First-principles data

compound, symmetry, system, functional, remark, result, experimental value
Pd2PtBi2Sb, P63/mmc, -, r2SCAN+rVV10, -, shear modulus 28 GPa; Young's modulus 79 GPa, -
Gd2Si2O7 (gadolinium pyrosilicate), P21/c, -, r²SCAN, -, volume 11.9 Å³/atom, Gd2Si2O7 (P-1): volume = 12.29 Å³/atom (diffraction)
Sr16Co7PdMo8O48, P-1, -, HSE06, the magnetic order is undecided, largest atomic moment 2.63 μB; magnetisation 0.04 T, -
Na2ScInS4, P2/m, -, G0W0 with spin-orbit coupling, -, calculated band gap 2.95 eV, -
Bi8Ga14TiRuO36, P2, -, r2SCANh, -, calculated band gap with spin-orbit coupling 1.24 eV; energy above competing phases 28 meV/atom, -
ZnGe2I6, P-3m1, -, r²SCAN, -, volume 36.3 Å³/atom, -
ordered In0.5Ga0.5N, Pna21, -, r2SCAN+rVV10, -, bulk modulus 170 GPa, -
inverse spinel NiFe2O4, Imma, (103) surface, r²SCAN, may be polar, surface energy 1.60 J/m2, -
Mg4InSbTe4, Cm, -, HSE06, -, magnetic moment 0.00 μB/atom, -
Ac2MgGeO6, C2/m, -, HSE06, -, magnetic moment 0.00 μB/atom, -
Sc2MnCo3, R-3m, -, r²SCAN, -, mean energy of a set of vacancies 2.14 eV, -
LaGa4Ge2, C2, (010) facet, r²SCAN, -, surface energy 0.62 J/m2, -
Ti2Fe3Si, Immm, -, r2SCAN+rVV10, -, bulk modulus 238 GPa, -
SrGeF6 (strontium hexafluorogermanate), P-1, no spin, r²SCAN, -, formation energy -3.29 eV/atom, -
Hf3Ti3C2N3, P21/m, (10-1) facet, r²SCAN, -, surface energy 1.83 J/m2, -
MgSe (magnesium selenide), Pa-3, -, HSE06, -, calculated band gap 2.70 eV, "MgSe (zincblende, F-43m): band gap = 4.0 eV"
Ag2HgSiS4, I-4, -, HSE06, -, calculated least direct gap 2.18 eV; calculated band gap with spin-orbit coupling 1.92 eV, -
KNbTe2, P63/mmc, elements: metals, r2SCAN+rVV10, -, energy of the cheapest swap of two unlike atoms 4.11 eV, -
BiTh2TaO8, I-42m, (112) surface, r²SCAN, -, surface energy 0.86 J/m2, -
Cu3Pt3Ru4Ir2O24, Immm, "double counting: following, kelvin: 600", r2SCAN+DMFT at 600 K, -, "magnetic ions' share of the states at the poorer edge of the gap by DMFT, taken as 0 if there is no gap or a wide band sets it 0.00 %", -
Rb2Hf6N9, R-3, -, r²SCAN, -, magnetic moment 0.00 μB/atom, -
HfZr2WC4, P63/mmc, -, r²SCAN, -, density 10.20 g/cm³; cohesive energy 7.82 eV/atom; states at Fermi level 0.058 per eV per atom, -
CaYO2, P4/nmm, -, r²SCAN, -, shear modulus 93 GPa; Young's modulus 229 GPa, -
InWO4F, C2/c, -, r²SCAN, -, volume 16.3 Å³/atom, -